compound & space group & functional & result & measured \\
\hline
PdPtSb2 & P-3m1 & r²SCAN & interband ε2 (0.5 eV) 50; interband ε2 (0.75 eV) 43; interband ε2 (1 eV) 40; interband ε2 (1.25 eV) 32; interband ε2 (1.5 eV) 28; interband ε2 (2 eV) 17 & - \\
CaLaCuGaO5 & Cm & r²SCAN & formation energy -2.51 eV/atom & - \\
Ba2Pd3ZnSn4 & P-4m2 & r²SCAN & width of hyperbolic range 0.00 eV; mean interband ε2 from 800 to 2500 nm 30 & - \\
PbRu2O6 & P-31m & r²SCAN & calculated least direct gap 0.98 eV; calculated band gap with spin-orbit coupling 0.62 eV & - \\
Na2SrZnSb2 & Pmc21 & r2SCAN+rVV10 & shear modulus 18.6 GPa; Young's modulus 47.3 GPa; Poisson ratio 0.27; density 4.45 g/cm³; hydrostatic bulk modulus 34.2 GPa; universal anisotropy index 0.41 & - \\
Y2Zn16Ga & R3m & r²SCAN & interband ε2 (0.5 eV) 60; interband ε2 (0.75 eV) 56; interband ε2 (1 eV) 52; interband ε2 (1.25 eV) 38; interband ε2 (1.5 eV) 33; interband ε2 (2 eV) 33 & - \\
K2BaNpO5 & Immm & r²SCAN & nearest neighbours (Np–O) 2.02 Å; nearest neighbours (K–O) 2.66 Å; nearest neighbours (Ba–O) 2.99 Å & - \\
LaNiAsO & P4/nmm & HSE & calculated band gap 0.00 eV & band gap = 0 eV (a metal, no gap) \\
PaTaVO6 & P-31c & HSE & sizes of the largest moments within atomic spheres (V) 2.34 μB & - \\
CdMn2SnO6 & R3 & r2SCAN+U shifted to the HSE06 gap & refractive index at 589 nm (across c) 3.43; refractive index at 589 nm (along c) 3.94 & - \\
ScCoCuIn & F-43m & r²SCAN & unscreened plasma energy of free electrons 3.66 eV; lowest plasmon 13.33 eV; plasmonic quality −ε1/ε2 at 633 nm 0.03; sunlight absorbed by an opaque piece 46 %; daylight through a 10 nm film 35 %; mean interband ε2 from 800 to 2500 nm 36 & - \\
SrRhIn2Al2 & Pmma & r²SCAN & formation energy -0.63 eV/atom & - \\
Y8Te4SeS3 & R-3m & r2SCAN+rVV10 & absorption of a small sphere in water (400 to 700 nm) 28 μm²/μm³; absorption of a small sphere in water (700 to 1350 nm) 8.8 μm²/μm³ & - \\
YTiAs2 & R-3m & r²SCAN & calculated band gap 0.00 eV & - \\
Na2Li2PdO4 & C2/m & r²SCAN & distance to the next valence band 0.04 eV & - \\
MnP2S6 & C2/c & r²SCAN & electron mass (at 3° from the normal to the bc plane) 1.3 m_e; electron mass (along b) 2.8 m_e; electron mass (at 3° from c) 3.6 m_e & - \\